Computed values

cadmium mercury zinc sulfide CdHgZn2S4 (I-4)
functional: r2SCAN meta-GGA
calculated electronic band gap: 1.43 eV

intermetallic TaRuFeZn (Imm2)
functional: HSE06 hybrid DFT
remark: doubtful: it relaxed to a cell whose proportions differ from the given one's by over 8%
calculated electronic band gap: 0.00 eV

Na2KPOS3 (Cm), under 1 GPa pressure
functional: DFT (PBEsol)
calculated electronic band gap: 2.99 eV

FeB-type TiSi, -0.5% biaxial strain parallel to (001)
functional: WC
calculated electronic band gap: 0.00 eV
experiment: unstrained TiSi (Pnma): band gap = 0 eV (metallic, no gap)

intermetallic Hf3AgCu2 (P4/mmm)
functional: vdW-DF-cx
calculated electronic band gap: 0.00 eV

SrAg2SiS4 (I222), on the lattice of BaAg2SiS4
functional: HSE06 hybrid DFT
calculated electronic band gap: 1.84 eV
experiment: unstrained SrAg2SiS4 (tetragonal Ag2BaGeS4 type, I-42m): band gap = 2.08 eV (powder, diffuse reflectance)

Mg5Se4Te (R3m)
functional: rSCAN
calculated electronic band gap: 2.08 eV

ZrTi2SSe5 (Cm)
functional: TM
calculated electronic band gap: 0.00 eV

Na2CuGaF6 (C2/m), on the lattice of Ag2CuGaF6
functional: HSE06 hybrid DFT
calculated electronic band gap: 4.18 eV

sodium lithium thallium iodide Na2LiTlI4 (Cmmm), +1% biaxial strain parallel to (010)
functional: RS-DDH
calculated electronic band gap: 4.31 eV

SnNi2Ba2SbGe4 (Amm2), in the Ba2Pt2SnSbGe4 lattice
functional: r2SCAN meta-GGA
calculated electronic band gap: 0.00 eV

Ba5AsP7 (Cm)
functional: HSE06 hybrid DFT
calculated electronic band gap: 1.40 eV

indium gallium aluminum arsenide InGa2Al3As6 (P3m1)
functional: HSE06 hybrid DFT
remark: doubtful: the cell isn't fully relaxed
calculated electronic band gap: 1.42 eV

intermetallic Mg2RuZn (Imm2)
functional: HSE06 hybrid DFT
calculated electronic band gap: 0.00 eV

intermetallic VAgZn2 (P4/mmm), in the VAgAl2 lattice
functional: HISS+SOC
calculated electronic band gap: 0.00 eV

GaAlMg2As2O2 (Pc)
functional: r2SCAN meta-GGA
calculated electronic band gap: 1.61 eV

intermetallic Mg3Zr2Ru (P4/mmm)
functional: HSE06 hybrid DFT
calculated electronic band gap: 0.00 eV

Al3BN4 (R3m)
functional: HSE06 hybrid DFT
calculated electronic band gap: 4.23 eV

AgBiOTe (P4/nmm), +2.25% shear strain between [001] and [110]
functional: HSE06 hybrid DFT
calculated electronic band gap: 0.62 eV

TiSi2C3 (P3m1)
functional: MS1
calculated electronic band gap: 1.48 eV

hafnium niobium vanadium carbide HfNb2VC4 (P4/mmm)
functional: DFT-LDA
calculated electronic band gap: 0.00 eV

GaAl3P2As2 (Amm2), +1.6% uniaxial deformation along [100], cell otherwise fixed
functional: HSE06 hybrid DFT
calculated electronic band gap: 1.95 eV

calcium cadmium zinc sulfide CaCd2Zn2S5 (R3m)
functional: DFT (PBEsol)
calculated electronic band gap: 1.29 eV

Zr2SSeTe2 (P3m1), uniaxially strained by +1.6% along [11-20]
functional: HSE06+D3(BJ)
calculated electronic band gap: 0.00 eV